DFT results

DFT-PBEsol predicts that T-La2CuO4 (I4/mmm) (+2% uniaxial strain along [001], other dimensions held) has an electronic density of states near the Fermi level (within about 0.2 eV) of 0.152 states/eV per atom, an E_strained − E_unstrained of 3.982 meV atom⁻¹ and a uniaxial tensile stress (negative in compression) of 5.152 GPa.
PBE+D3(BJ) gives SnGeGaSb3Se8 (Pm) an average distance from the Se site to the atoms in its nearest-neighbour shell of 2.909 Å.
DFT-r2SCAN gives cubic KTaO3 (-1.5% uniaxial deformation along [111]) (remark: doubtful) a reciprocal of the direction-averaged inverse hole effective mass of 1.469 m0.
DFT-r2SCAN gives c-Si a Voigt-Reuss-Hill Poisson ratio ν_VRH of 0.213, a Vickers hardness HV from an empirical formula of 10.32 GPa, a polycrystalline longitudinal sound velocity of 9.018 km/s, a transverse acoustic velocity vT in polycrystalline form of 5.444 km/s and a Debye temperature ΘD from the average sound velocity of 657.6 K. Experiment gives it a Poisson's ratio of 0.23 (polycrystal), a Knoop hardness of 1150 kgf/mm² (cubic, 298 K), a longitudinal speed of sound of 8.43 km/s (approximate, anisotropic), a transverse speed of sound of 5.34 km/s and a Debye temperature of 645 K (diamond, 300 K).
MACE-MPA-0 (machine-learned potential) predicts that SrAl2SnO6 (I-42m) has an atomic volume of 10.7 Å3/atom.
PBE+U gives Ag2CrFeO4 (C2) an atomic volume of 12.7 Å3/atom.
DFT-PBEsol gives BaCaRuO4 (I4mm) an a of 3.858 Å, a c of 12.77 Å, a crystallographic density Dx of 5.984 g/cm³, a nearest-neighbor distance averaged over all atoms of 2.116 Å, a smallest first-neighbour distance of ruthenium of 1.932 Å and a longest Ru bond length in the first coordination shell of 2.149 Å.
revTPSS predicts that TaWN2 (P4/mmm) has an electronic density of states near the Fermi level (within about 0.2 eV) of 0.527 states/eV per atom.
PBE+D3(BJ) predicts that CuScAsCl (R3m) (remark: doubtful) has an electronic density of states near the Fermi level (within about 0.2 eV) of 0.666 states/eV per atom.
PET-OMat-S (machine-learned potential) predicts that Na6PbWO8 (P2) (remark: without LO-TO splitting) has an ω_max(Γ) of 731 1/cm.
MACE-MPA-0 (machine-learned potential) gives Pb2ZrSnO6 (R3m) (remark: without LO-TO splitting) an ω_max(Γ) of 718 1/cm.
DFT-PBE gives BaPbSn2O6 (I-42m) a reciprocal of the direction-averaged inverse hole effective mass of 1.808 m0.
DFT-PBEsol gives ordered Mg0.5Zn0.5Te (P3m1) (under biaxial strain of +1.6% in the (0001) plane) (remark: doubtful) an ε∞ (isotropic average) of 7.277.
DFT-r2SCAN predicts that ordered AlSe0.75S0.25 (P3m1) (lattice parameters set to Ga4Se3S values) has a calculated minimum direct energy gap of 2.395 eV.
WC predicts that rock-salt InAs (Fm-3m) has an atomic volume of 22.6 Å3/atom. Experiment gives InAs (F-43m) a volume of 27.79 Å³/atom (diffraction).
RPBE+D3 gives Sr3NCl3 (Pm-3m) an average electron effective mass of 0.50 m0.
DFT-PBE predicts that CsMgF3 (Pm-3m) has an a of 4.251 Å, a crystallographic density Dx of 4.631 g/cm³ and a nearest-neighbor distance averaged over all atoms of 2.302 Å.
TPSS predicts that GeSi3 (P3m1) (at 0.5 GPa) has a reciprocal of the direction-averaged inverse hole effective mass of 0.215 m0.
DFT-PBE predicts that rutile (TiO2) (under biaxial strain of +2.4% in the (001) plane) has an E_strained − E_unstrained of 11.89 meV atom⁻¹ and a half-trace of the in-plane stress tensor (compression negative) of 7.180 GPa.
DFT-PBEsol predicts that CdPO3 (R3) (+1.2% uniaxial strain along [0001]) has an a of 5.573 Å, a c of 18.64 Å, a crystallographic density Dx of 3.803 g/cm³, a nearest-neighbor distance averaged over all atoms of 1.693 Å, a smallest first-neighbour distance of oxygen of 1.494 Å and a longest O bond length in the first coordination shell of 1.622 Å.
DFT-r2SCAN gives Pb2ZnSSe2 (I-4m2) an average electron effective mass of 0.53 m0.
PBE0 predicts that Suzuki phase Na6MnCl8 has a largest on-site spin moment of 4.488 Bohr magnetons.
SevenNet-0+D3(BJ) (machine-learned potential) predicts that Mg2GeHfO6 (R3) (remark: without LO-TO splitting) has an ω_max(Γ) of 679 1/cm.
DFT-PBE predicts that HfAlC2 (R-3m) has an electronic density of states near the Fermi level (within about 0.2 eV) of 0.535 states/eV per atom and an average Fermi velocity of 4.535 10⁵ m/s.